Ge12Mg, two-dimensional crystal; DFT (PBEsol); near-Fermi-level density of states (DOS, window half-width ≈ 0.2 eV): 0.475 states/eV per atom
C20H20AsF6O4S12 (space group P-1, No. 2), P = 3 GPa; rVV10; atomic volume: 10.4 Å^3/atom; vs observed: C20H20AsF6O4S12 (P-1) at ambient pressure: volume = 12.47 Å³/atom (293 K, diffraction)
Pd6Si (space group P4/mmm, No. 123); DFT-LDA; atomic volume: 14.4 Å^3/atom
Ag2Br3Cs (space group Cmcm, No. 63); DFT (PBEsol); atomic volume: 33.0 Å^3/atom
N2Se2Sr5 (space group C2/m, No. 12), P = 8 GPa; r2SCAN meta-GGA; atomic volume: 23.1 Å^3/atom
CsErO2 (space group R-3m, No. 166); MACE-MPA-0 (machine-learned potential) (remark: without LO-TO splitting); highest-frequency Γ mode without LO–TO splitting: 444 cm-1
In2SeS (space group P-6m2); rev-vdW-DF2; atomic volume: 28.4 Å^3/atom
Cu2Ni5Sn (space group I4/mmm, No. 139); optB88-vdW; near-Fermi-level density of states (DOS, window half-width ≈ 0.2 eV): 0.902 states/eV per atom
Hf2ZrTiO8 (space group C2/m), +1% biaxial strain in the (001) plane; DFT (PBEsol) (remark: doubtful); average electron effective mass: 1.07 mₑ
CaPd2Si2Sn4Sr (space group C2, No. 5); r2SCAN meta-GGA; atomic volume: 23.6 Å^3/atom
KLaZrSnO6 (space group I-4), -1% biaxial strain in the (110) plane; r2SCAN meta-GGA; strain energy Es: 3.296 meV atom⁻¹; average in-plane stress (tensile positive): -3.665 GPa
C3LuN6Sc (space group Cm, No. 8); vdW-DF-cx (remark: doubtful: it includes the strain energy of another functional's geometry); formation energy per atom: -0.86 eV atom⁻¹
Al6Ni3Pt2Ti (space group Amm2, No. 38); PET-OMat-S (machine-learned potential); atomic volume: 13.7 Å^3/atom
Hg5Se4Te4Zn3 (space group Cm, No. 8); r2SCAN meta-GGA; atomic volume: 29.8 Å^3/atom
BiAlCl6 (space group R-3); WC; theoretical direct gap Eg,dir: 3.290 eV
In4Mn4Nb3Ta5 (space group I4mm, No. 107); LDA (VWN); near-Fermi-level density of states (DOS, window half-width ≈ 0.4 eV): 0.756 states/eV per atom
InGaS3 (space group P61), +1% biaxial strain in the (0001) plane; r2SCAN meta-GGA; atomic volume: 24.2 Å^3/atom
SSe2TeZn4 (space group Pmm2, No. 25); Stillinger-Weber (force field); bulk elastic modulus: 83 GPa
ferroelectric perovskite cadmium titanate (space group Pna2_1, No. 33); HSE06 hybrid DFT; theoretical direct gap Eg,dir: 3.820 eV; vs observed: CdTiO3 (Pnma): band gap = 2.8 eV (powder, diffuse reflectance)
Ga3Ir3NbTa2 (space group Ama2, No. 40); DFT-LDA (remark: doubtful: it includes the strain energy of another functional's geometry); E_rel (reference: Amm2 ordering, 0% unlike pairs): 0.140 meV atom⁻¹
post-perovskite magnesium metagermanate (space group Cmcm, No. 63), under biaxial strain of -1% in the (100) plane; HSE06 hybrid DFT; theoretical direct gap Eg,dir: 4.875 eV; median optical transition energy: 13.12 eV; vs observed: unstrained MgGeO3 (Pbca): optical gap = 5.68 eV (polycrystal, 295 K, diffuse reflectance)
NiW4 (space group I4/m, No. 87), under biaxial strain of -2% in the (001) plane; MEAM (force field) (remark: doubtful: it relaxed to a cell whose proportions differ from the given one's by over 8%); strain energy Es: 17.45 meV atom⁻¹; average in-plane stress (tensile positive): -9.821 GPa
BiIn2LaO6 (space group P-6m2, No. 187); r2SCAN meta-GGA; directionally averaged hole effective mass (harmonic mean): 1.911 mₑ
fct CoPt, under biaxial strain of -1.5% in the (001) plane; r2SCAN meta-GGA; atomic volume: 13.1 Å^3/atom; vs observed: unstrained CoPt (P4/mmm): volume = 13.34 Å³/atom (diffraction)
TmInTe2 (space group R-3m); MACE-MPA-0 (machine-learned potential); formation energy per atom: -0.97 eV atom⁻¹
Mg3Ga2O6 (space group R3m); G0W0+BSE; real part of the complex refractive index at 589 nm with excitonic effects: 1.787
AsCrMn (space group P4/nmm, No. 129); DFT (PBEsol) (remark: doubtful); a-axis length: 3.581 Å; lattice parameter c: 6.095 Å; density ρ: 7.728 g/cm3; mean nearest-neighbor separation: 2.469 Å
Al3Cr (space group I4/mmm, No. 139), ε_[001] = -1%, uniaxial; MACE-MPA-0 (machine-learned potential) (remark: not the ground state); atomic volume: 14.5 Å^3/atom
C5H7N3O3 (space group P2_1/c, No. 14), P = 4 GPa; r²SCAN+D3(BJ) (remark: doubtful: two programs disagree under rVV10); unit cell dimension b: 15.00 Å
Al3Ga3P4Sb2 (space group P3m1, No. 156); PET-OMAD-S (machine-learned potential); frequency of the lowest Γ-point optical mode (negative values denote imaginary frequencies): 37.84 cm-1
CNi2P2Sr2 (space group C2/m, No. 12); DFT (PBEsol); formation energy per atom: -0.53 eV atom⁻¹
IrRu6 (space group R-3m); HSE06 hybrid DFT; near-Fermi-level density of states (DOS, window half-width ≈ 0.2 eV): 0.772 states/eV per atom